Simulation summary

Task: estimate the r²SCAN+rVV10 result for monoclinic LaVAs2Cl2 (Pm) (remark: doubtful).
Answer: hole eff. mass (directional harmonic avg.) 1.245 mₑ

Task: estimate the PW91 result for cubic CaRuO3 (remark: not the ground state).
Answer: average DOS within approximately ±0.2 eV of the Fermi level 0.422 states/eV per atom, spin polarisation in the vicinity of the Fermi level -6.74 % and largest local spin magnetic moment μ_spin 1.204 Bohr magnetons

Task: estimate the LDA result for trigonal InGa5As5Sb (P3m1) ((0001) in-plane biaxial strain of -1.2%).
Answer: E_strain 3.488 meV per atom and mean biaxial stress (tension positive) -1.872 GPa

Q: What does GGA-PBEsol give for trigonal Pt2NiCu3 (P-3m1)?
A: The average DOS within approximately ±0.2 eV of the Fermi level is 0.840 states/eV per atom, the spin polarisation in the vicinity of the Fermi level is -49.74 % and the largest local spin magnetic moment μ_spin is 0.737 Bohr magnetons.

Q: What does LDA give for alpha-Si3N4 ((0001) in-plane biaxial strain of +2.4%)?
A: The volume is 10.7 Å3/atom.
Measurements on unstrained Si3N4 (P31c) find a volume of 10.49 Å³/atom (diffraction).

Task: estimate the PET-MAD-S 1.6 (machine-learned potential) result for Sn3CGe2 (Cm).
Answer: wavenumber of the lowest-lying optical phonon at the Brillouin zone centre (negative if imaginary) 42.04 cm-1

Task: estimate the GGA-PBE result for W2Cr (P-3m1).
Answer: enthalpy of formation 0.44 eV/atom

Task: estimate the MACE-MPA-0 (machine-learned potential) result for monoclinic MnCoSb4 (P2/m) (uniaxial strain ∥ [100]: -1%).
Answer: E_strain 0.427 meV per atom and applied uniaxial stress (σ > 0 for tension) -0.625 GPa

Q: What does GGA-PBEsol give for rhombohedral Cs6OBr4 (R-3c)?
A: The volume is 41.6 Å3/atom.

Q: What does r²SCAN give for stishovite (SiO2) (P42/mnm) (under +6.75% shear between [001] and [110])?
A: The average electron effective mass is 0.42 mₑ.
When SiO2 (amorphous) is measured, the electron mass is 0.5 m_e (film, tunnelling effective mass, thermally grown thin oxide, Fowler-Nordheim tunnelling).

Q: What does GGA-PBEsol give for YNiC2 (Amm2) (-1% biaxial strain in the (001) plane)?
A: The average DOS within approximately ±0.2 eV of the Fermi level is 0.338 states/eV per atom, the ⟨v_F⟩ is 3.423 10⁵ m/s, the E_strain is 2.294 meV per atom and the mean biaxial stress (tension positive) is -3.003 GPa.

Q: What does r²SCAN give for tetragonal FePt3 (P4/mmm)?
A: The average DOS within approximately ±0.4 eV of the Fermi level is 0.709 states/eV per atom and the largest local spin magnetic moment μ_spin is 3.535 Bohr magnetons.
Experiment gives FePt3 (Pm-3m) an ordered moment of 3.3 μB (for Fe, neutron diffraction).

Task: estimate the PET-OMat-S (machine-learned potential) result for tetragonal PtNiSi2 (P4mm).
Answer: wavenumber of the lowest-lying optical phonon at the Brillouin zone centre (negative if imaginary) 119.3 cm-1

Task: estimate the GGA-PBEsol result for cassiterite (SnO2) ((001) in-plane biaxial strain of -1%).
Answer: volume 12.0 Å3/atom
Measurements on unstrained SnO2 (P42/mnm) find a volume of 11.91 Å³/atom (diffraction).

Task: estimate the r²SCAN result for GaAl2B2N5 (R3m).
Answer: hole eff. mass (directional harmonic avg.) 0.654 mₑ

Q: What does PET-OMAD-S (machine-learned potential) give for trigonal GaBSb2 (P3m1)?
A: The bulk modulus is 68 GPa.

Q: What does PBE+U give for tetragonal EuCo9Sn2 (I41/amd)?
A: The enthalpy of formation is 0.11 eV/atom.

Q: What does GGA-PBEsol give for LiSbCr4O8 (Imm2)?
A: The calculated minimum direct band gap is 1.158 eV.

Q: What does GGA-PBEsol give for SiC (P-6m2)?
A: The calculated electronic band gap is 0.47 eV.
Experimentally, SiC (phase not stated) has a band gap of 3.23 eV (one of several polytypes).

Q: What does LDA give for monoclinic Pt3PdGeSi3 (Pm) (uniaxial strain ∥ [100]: +2%)?
A: The largest Pt–ligand distance in the first coordination shell is 3.007 angstrom and the average transverse strain is -0.703 %.

Q: What does PBE0@PBE give for rhombohedral Sr2LaRuO6 (R-3) ((11-20) in-plane biaxial strain of -1.5%)?
A: The largest local spin magnetic moment μ_spin is 2.013 Bohr magnetons.

Task: estimate the GGA-PBEsol result for trigonal ordered Sn0.5Si0.5C (P3m1) (uniaxial strain ∥ [0001]: -1%).
Answer: average electron effective mass 0.39 mₑ

Task: estimate the revTPSS result for orthorhombic FeCo3 (Cmmm) ((001) in-plane biaxial strain of -1.2%).
Answer: magnetic moment 1.86 μ_B/atom

Task: estimate the rev-vdW-DF2 result for hexagonal TiSeTe (P-6m2) (constrained to the MoSeTe lattice).
Answer: average nearest-neighbor distance ⟨d_NN⟩ 2.658 angstrom and mean distance between the titanium site and the 6 closest atoms 2.658 angstrom

Task: estimate the GGA-PBE result for rhombohedral InGaO3 (R3c).
Answer: enthalpy of formation -1.66 eV/atom

Task: estimate the PET-OMAD-S+D3(BJ) (machine-learned potential) result for InAl5P6 (P3m1).
Answer: Voigt–Reuss–Hill shear modulus 39.58 GPa, modulus of elasticity (Hill average) 102.7 GPa, elastic constant C11 145.0 GPa, elastic constant C12 58.05 GPa, elastic constant C13 48.68 GPa and elastic constant C33 157.5 GPa

Task: estimate the GGA-PBE result for cubic Sc6Al2CN (Fm-3m).
Answer: volume 17.7 Å3/atom

Q: What does PET-OMat-S (machine-learned potential) give for trigonal MoSiC2 (P3m1) (remark: without LO-TO splitting)?
A: The ω_max(Γ) is 778 cm-1.

Task: estimate the r²SCAN result for a sheet of TiSTe (+3% biaxial strain in its plane) (remark: doubtful).
Answer: electron affinity 4.96 eV

Q: What does GGA-PBEsol give for HfNbTi2O8 (P2) (remark: doubtful)?
A: The average DOS within approximately ±0.4 eV of the Fermi level is 0.324 states/eV per atom and the spin polarisation in the vicinity of the Fermi level is 32.92 %.

Q: What does GGA-PBEsol give for trigonal Cs2PtSi2 (P-3m1)?
A: The ρ_calc is 3.998 g/cm3, the average nearest-neighbor distance ⟨d_NN⟩ is 2.753 angstrom, the a is 6.120 angstrom, the unit cell dimension c is 6.622 angstrom and the mean first-shell distance at the Si site is 2.114 angstrom.

Q: What does LDA give for rhombohedral Zn5S3SeTe (R3m) ((0001) in-plane biaxial strain of -2.4%)?
A: The E_strain is 11.61 meV per atom and the mean biaxial stress (tension positive) is -3.809 GPa.